Calculated properties

Cs2Se3 [Cmc21] by optB86b-vdW -> average volume per atom 36.5 Å3/atom; vs observed: volume = 37.86 Å³/atom (diffraction)
Ac2Zn2Te [R-3m] by r2SCAN+rVV10 -> average volume per atom 30.2 Å3/atom
Co4GdB [P6/mmm] by r2SCAN -> average volume per atom 12.4 Å3/atom
Ta6Sr3Si4O26 [P-62m] by HSE06 -> average volume per atom 13.6 Å3/atom; vs observed: volume = 13.47 Å³/atom (diffraction)
NaLi2La7Fe2O16 [Cm] by r2SCAN -> average volume per atom 13.0 Å3/atom
BaSe2S [P-42_1m] by r2SCAN+rVV10 -> average volume per atom 27.4 Å3/atom
FeSiB [C2/m] by r2SCAN -> average volume per atom 10.0 Å3/atom
Sb2Se2S [Pnma] by HSE06+D3 -> average volume per atom 25.1 Å3/atom
Ca3La [R-3m], no spin by r2SCAN -> average volume per atom 41.5 Å3/atom
SnZnAg2Te4 [I-4] by r2SCAN -> average volume per atom 32.2 Å3/atom
Hg4ZnSe5 [R3m] by r2SCAN -> average volume per atom 28.1 Å3/atom
Pr2N [P-3m1] by r2SCAN -> average volume per atom 25.5 Å3/atom
otavite (cadmium carbonate) by r2SCAN -> average volume per atom 11.5 Å3/atom; vs observed: volume = 11.39 Å³/atom (diffraction)
Ca3AgZn [P21/m] by r2SCAN -> average volume per atom 29.0 Å3/atom
Sc2HCl2 [C2/m] by r2SCAN -> average volume per atom 19.1 Å3/atom
CeTiGe3 [P63/mmc] by r2SCAN -> average volume per atom 19.9 Å3/atom